First-principles data

Crystal	Symmetry	System	Functional	Remark	Result	lab value
La2ScAlO6	P4/mmm	-	DFT (PBE)	-	volume 12.3 Å³ per atom	-
rhombohedral CdTiP2	No. 160	-	DFT (PBEsol)	doubtful	hole mass (harmonic mean over directions) 0.794 m_e	-
beta-Cu2P2O7	-	(100) biaxial strain, ε = +1%	PBE+U+D3(BJ)	not the ground state	net magnetic moment 0.18 μB per atom	-
B3 ZnO	-	-	Tersoff (force field)	-	volume 11.8 Å³ per atom	ZnO (P63mc): volume 11.90 Å³/atom (293 K, diffraction)
LiAu2	P-3m1	-	PET-OMAD-S (machine-learned potential)	-	elastic constant C11 189.7 GPa; elastic constant C12 122.2 GPa; elastic constant C13 57.73 GPa; elastic constant C33 142.8 GPa; elastic constant C44 -2.04 GPa	-
monoclinic TiMoTe4	No. 12	-	rev-vdW-DF2	-	computed band gap 0.00 eV	-
trigonal Ag2CuAl	No. 156	at 2.5 GPa	EAM (force field)	-	volume 15.5 Å³ per atom	-
orthorhombic In2GaAlAs4	No. 25	(100) biaxial strain, ε = -0.8%	PET-MAD-S 1.6 (machine-learned potential)	-	volume 25.3 Å³ per atom	-
hexagonal BN	No. 187	[1-100]–[0001] shear strain: +1.5%	vdW-DF-cx	-	energy relative to the unstrained cell 0.052 meV/atom; shear stress 0.126 GPa	-
PtZn2	Fm-3m	-	MACE-MPA-0 (machine-learned potential)	-	shear modulus (Hill average) 13.39 GPa; Young's modulus (Hill average) 38.46 GPa; elastic constant C11 115.4 GPa; elastic constant C12 93.60 GPa; elastic constant C44 15.36 GPa; Poisson's ratio (Hill average) 0.436	-
trigonal Sn2Si6C7Ge	No. 156	-	MACE-MPA-0 (machine-learned potential)	-	elastic constant C44 43.44 GPa; Poisson's ratio (Hill average) 0.302; longitudinal speed of sound in a polycrystal 6.859 km/s; transverse speed of sound in a polycrystal 3.651 km/s; elastic Debye temperature 515.0 K	-
α-MgSO4	-	-	DFT-LDA	-	hole mass (harmonic mean over directions) 1.967 m_e	-
ZrO2	P42/nmc	+2% biaxial strain in the (001) plane	DFT (PBE)	-	strain normal to the (001) plane -0.728 %	-
Ga4PN3	P-43m	at 10 GPa	DFT (PBE)	-	lattice constant a 4.700 Å; density 5.628 g/cm³; mean distance to the nearest neighbour 2.013 Å; shortest distance from P to its first shell of neighbours 2.198 Å; longest distance from P to its first shell of neighbours 2.198 Å; change in volume -6.290 %	-
4H-ZnS	No. 186	[11-20]–[1-100] shear strain: +1.5%	HSE06@PBE	-	computed band gap 3.42 eV	unstrained ZnS (4H, P63mc): band gap 3.85 eV
Fe3Sn2	R-3m	-	SCAN	-	density of states within about 0.2 eV of the Fermi level 0.465 states/eV per atom; spin polarisation near the Fermi level -14.93 %; largest spin moment on one atom 2.413 μB	ordered moment 2.02 μB (rhombohedral, for Fe, 4.2 K)
cubic TiW	No. 221	(001) biaxial strain, ε = +1%	PW91	-	density of states within about 0.2 eV of the Fermi level 1.711 states/eV per atom; mean Fermi velocity 4.331 10⁵ m/s; energy relative to the unstrained cell 1.676 meV/atom; mean in-plane stress, positive in tension 1.537 GPa	-
simple cubic Sb	-	-	r2SCAN+D3(BJ)	doubtful	density of states within about 0.2 eV of the Fermi level 0.443 states/eV per atom	-
chalcopyrite CuGaSe2	No. 122	-	MACE-MPA-0 (machine-learned potential)	-	volume 22.7 Å³ per atom	volume 21.76 Å³/atom (293 K, diffraction)
SnGeO2	-	sheet	WC	-	electron affinity 2.54 eV	-
monoclinic Be5Fe2Al4	No. 12	(001) biaxial strain, ε = -2.4%	DFT (PBE)	-	density of states within about 0.4 eV of the Fermi level 0.379 states/eV per atom; mean in-plane stress, positive in tension -8.115 GPa	-
orthorhombic ZrVSiGe	No. 25	(001) biaxial strain, ε = +2.4%	DFT (PBEsol)	doubtful	shortest distance from Ge to its first shell of neighbours 2.677 Å	-
In4GaP5	Imm2	-	PET-OMAD-S (machine-learned potential)	-	formation energy -0.23 eV per atom	-
ordered W0.5Mo0.5S2	-	atomically thin sheet, uniaxial strain of +6% in the sheet plane, transverse to the shortest primitive vector	GFN1-xTB (tight binding)	-	computed band gap 1.22 eV	-